HSE06 gives TlPt2S3 in P-3m1, #164 a calculated least direct gap of 1.58 eV.
HSE06 gives PtSeS in F-43m, #216 a calculated least direct gap of 1.83 eV.
HSE06 gives lithium hexafluoroantimonate(V) in R-3, #148 a calculated least direct gap of 7.77 eV.
HSE06 predicts that Nd2WO6 in P212121 (remark: 4f levels left out) has a calculated least direct gap of 4.89 eV.
HSE06 predicts that CsAsS2O8 in P1, #1 has a calculated least direct gap of 6.41 eV.
r2SCANh predicts that Li3FeF6 in R3 has a calculated least direct gap of 4.58 eV and a density of 3.25 g/cm³.
Measurements on MgSnN2 (alloy, Fm-3m) find a band gap of 2.3 eV. r2SCAN+rVV10 gives MgSnN2 in Pna21 a calculated least direct gap of 1.57 eV.
HSE06 gives tungsten(VI) oxytetrabromide in I4, #79 a calculated least direct gap of 1.88 eV.